NiCo2Sc3 (P4/mmm) by PBEsol+DMFT -> largest paramagnetic-state d-shell local moment at long times 0.329 μ_B, largest unscreened (instantaneous) d-shell local moment 1.444 μ_B, ratio of the quasiparticle effective mass to the band mass 1.494
SnSiO4 (Cmmm), at a pressure of 5 GPa by r²SCAN (remark: without LO-TO splitting) -> highest-frequency Γ mode without LO–TO splitting 884 cm^-1
MgIr2Sn2 (P-3m1), +1.5% biaxial strain in the (11-20) plane by PBEsol (remark: without LO-TO splitting) -> highest-frequency Γ mode without LO–TO splitting 303 cm^-1
V2Sn (I4/mmm), +2% biaxial strain in the (100) plane by PBEsol+DMFT -> largest paramagnetic-state d-shell local moment at long times 0.222 μ_B, largest unscreened (instantaneous) d-shell local moment 1.935 μ_B, ratio of the quasiparticle effective mass to the band mass 1.350
LaBaTe2 (R-3m), -1% (0001) biaxial strain by HSE06 -> lowest zone-centre optic mode frequency (negative when imaginary) 83.43 cm^-1
CdEu4Ba (P4/mmm), in the BaEu4Y lattice by r²SCAN (remark: doubtful: it relaxed to a cell whose proportions differ from the given one's by over 8%) -> calculated bandgap energy 0.00 eV
MgSi (Pnma) by r²SCAN -> density of states within about 0.4 eV of the Fermi energy 0.259 states/eV per atom
NaCl-type MgTe by PBEsol -> cell volume per atom 25.8 Å3/atom; vs expt.: MgTe (P63mc): volume = 32.42 Å³/atom (diffraction)
HgCu2SiSeTe3 (Cm) by r²SCAN -> unit-cell parameter a 8.557 Å, lattice constant b 8.584 Å, lattice constant c 7.162 Å, mass density 6.380 g/cm^3, avg. NN distance r_NN 2.493 Å, conventional-cell β 126.0 °
hexagonal close-packed Rb by MACE-MPA-0 (machine-learned potential) -> total energy with respect to the body-centered cubic phase -9.35 meV/atom
A15 IrV3 (Pm-3n) by r²SCAN -> density of states within about 0.2 eV of the Fermi energy 0.511 states/eV per atom
ZrIrPtNi (Pmmm) by HSE06 (remark: doubtful: the cells may be in different spin or electronic states, so their differences needn't come from the stated change) -> density of states within about 0.2 eV of the Fermi energy 0.198 states/eV per atom, Hill shear modulus 110.0 GPa, Hill-averaged Young's modulus 282.2 GPa